Calculated properties

hexagonal close-packed Ag by SCAN -> lowest zone-center optical phonon frequency (negative if imaginary) 69.61 1/cm
ordered Sn0.125Si0.875C in P3m1, under biaxial strain of -1.6% in the (0001) plane by RPBE -> calculated minimum direct band gap 2.507 eV
Sn7Se6Te in C2/m, keeping the Ge7Se6Te lattice by PBEsol -> electronic density of states near the Fermi level (within about 0.4 eV) 0.165 states/eV per atom
zincblende GaN by LAK (remark: without LO-TO splitting) -> highest phonon wavenumber at q = 0 (without LO–TO splitting) 493 1/cm; vs experiment: highest zone-centre phonon = 552 cm⁻¹